[HSE06, corrected for spin-orbit coupling] half-Heusler TiPtSn (F4̄3m): computed minimum vertical gap between the valence and conduction bands = 2.08 eV
[PBE] GdAlO3 perovskite (Pnma) (remark: of the electrons alone, at long wavelengths): optical index n = 2.12, refractive index anisotropy (Δn) = 0.0326
[optB88-vdW] orthorhombic CrB (Cmcm): a-axis length = 2.931 Å, lattice parameter b = 7.842 Å, lattice parameter c = 2.912 Å; vs measured: a = 2.96, b = 7.81, c = 2.94 Å (diffraction, on the paper's own axes)
[HSEsol] half-Heusler ZrCoSb: isotropic modulus of rigidity = 95.3 GPa, Young's modulus of a randomly oriented polycrystal = 239 GPa, ν (polycrystalline) = 0.256, elastic stiffness constant C11 = 326 GPa, elastic stiffness constant C12 = 81.9 GPa, elastic stiffness constant C13 = 81.9 GPa; vs measured: Young's modulus = 207 GPa (half-Heusler, polycrystal, PEM)
[BEEF-vdW] D03 Fe₃Si: bulk modulus B0 = 203 GPa
[HSE06, corrected for spin-orbit coupling] SrBi2O6 (P-31m): computed minimum vertical gap between the valence and conduction bands = 3.08 eV
[PET-MAD, harmonic, on a structure that the potential relaxed and DFT didn't] Ta₄AlC₃ MAX phase (remark: without LO-TO splitting): ω_max(Γ) = 705 cm^-1; vs measured: highest zone-centre phonon = 685 cm⁻¹ (α, highest Raman-active mode, E1g, Raman spectroscopy)
[revPBE+D3] trigonal BiTeI (P3m1): highest Γ phonon frequency (with NAC) = 157 cm^-1
[PBE+D3] alpha-Sn: isotropic modulus of rigidity = 21.5 GPa, Young's modulus of a randomly oriented polycrystal = 54.4 GPa, ν (polycrystalline) = 0.269, elastic stiffness constant C11 = 58.9 GPa, elastic stiffness constant C12 = 29.4 GPa, elastic stiffness constant C13 = 29.4 GPa; vs measured: C11 = 69 GPa (semiconducting form), C12 = 29.3 GPa (semiconducting form); Sn (I41/amd): shear modulus = 21 GPa, Young's modulus = 55 GPa (polycrystal, rolled); Sn (β (white), I41/amd): Poisson's ratio = 0.332
[r²SCAN+D3] orthorhombic CaZn₂ (Imma): isotropic modulus of rigidity = 28.7 GPa, Young's modulus of a randomly oriented polycrystal = 73.1 GPa, ν (polycrystalline) = 0.273, elastic stiffness constant C11 = 125 GPa, elastic stiffness constant C12 = 15.0 GPa, elastic stiffness constant C13 = 38.2 GPa
[HSEsol] double perovskite La₂MgTiO₆: static relative permittivity = 28; vs measured: static permittivity = 29 (ceramic, microwave frequency)
[r²SCANh] orthorhombic BaEr₂ZnO₅ (Pnma): static relative permittivity = 18; vs measured: static permittivity = 16.3 (ceramic, at 9.9 GHz)
[r²SCAN0] monoclinic Rb₃Nb₂AsSe₁₁ (Cc): a-axis length = 15.213 Å, lattice parameter b = 13.554 Å, lattice parameter c = 10.151 Å, crystallographic angle β = 99.29 °
[HSE06] B1 LiCl: isotropic modulus of rigidity = 22.1 GPa, Young's modulus of a randomly oriented polycrystal = 54.4 GPa, ν (polycrystalline) = 0.231, elastic stiffness constant C11 = 55.9 GPa, elastic stiffness constant C12 = 22.6 GPa, elastic stiffness constant C13 = 22.6 GPa; vs measured: shear modulus = 19.3 GPa, Young's modulus = 47.97 GPa (NaCl structure, polycrystal, 298 K, Voigt-Reuss-Hill average of single-crystal constants, from single-crystal elastic constants), Poisson's ratio = 0.245 (298 K), C11 = 49.27 GPa (single crystal, 295 K), C12 = 23.1 GPa (single crystal, 295 K)
[HSE06+D3] L12 ScPt3 (Pm-3m): atomic volume = 15 Å3/atom; vs measured: volume = 15.45 Å³/atom (diffraction)
[r²SCAN+D4] barite (BaSO₄): static relative permittivity = 10; vs measured: static permittivity = 7.7 (barite, single crystal, principal axis 3)
[optB88-vdW] Fe2P-type Pt₂Ge (P6̄2m): a-axis length = 6.836 Å, lattice parameter c = 3.545 Å; vs measured: a = 6.68, c = 3.53 Å (Fe2P type)
[rVV10] BaCuSF (P4/nmm): heat of formation = -2.2 eV/atom
[r²SCAN0] tetragonal ZnBr₂ (I4₁/acd): computed minimum vertical gap between the valence and conduction bands = 5.78 eV
[r²SCAN+D4] triclinic NbI₅ (P1̄): a-axis length = 7.121 Å, lattice parameter b = 7.711 Å, lattice parameter c = 10.455 Å, α = 109.03 °, crystallographic angle β = 91.03 °, angle between the a and b axes = 116.19 °; vs measured: a = 7.591, b = 10.322, c = 6.977 Å (X-ray diffraction, on the paper's own axes)
[r²SCAN+D3] wolframite NiWO₄ (remark: the highest polar mode's): Γ-point TO mode frequency = 853 cm^-1
[r²SCAN0] K (Im-3m): a-axis length = 5.359 Å; vs measured: a = 5.33 Å (bcc, 300 K)
[rVV10] dwornikite (NiSO₄·H₂O): heat of formation = -1.2 eV/atom
[PBE+U] Mn4Nb2O9 (P-3c1) (remark: in its own antiferromagnetic order): net magnetization = 0.0 μ_B/atom
[vdW-DF-cx] monoclinic Pb₅S₂I₆ (C2/m): heat of formation = -0.6 eV/atom
[r²SCANh] rock-salt AgCl (Fm3̄m): static relative permittivity = 11; vs measured: static permittivity = 12.3 (rock salt (B1), at 1 MHz)
[HSE06+D3] orthorhombic CrC₆O₆ (Pnma) (remark: D3 may have made this false): atomic volume = 15 Å3/atom; vs measured: volume = 15.90 Å³/atom (diffraction)
[revPBE+D3] hexagonal Laves phase YOs₂: net magnetization = 0.0 μ_B/atom
[RPBE] perovskite YFeO₃: high-frequency dielectric constant = 9.88
[RPBE] zircon-type LuVO4 (I41/amd) (remark: without LO-TO splitting): ω_max(Γ) = 863 cm^-1; vs measured: highest zone-centre phonon = 900 cm⁻¹ (single crystal, polarized micro-Raman spectroscopy)
[revTPSS] laurite (RuS₂): atomic volume = 15 Å3/atom; vs measured: volume = 14.72 Å³/atom (diffraction)
[PBE0] hexagonal LiIO₃ (P6₃): computed Eg = 6.1 eV; vs measured: band gap = 4.43 eV (experimental indirect gap at room temperature)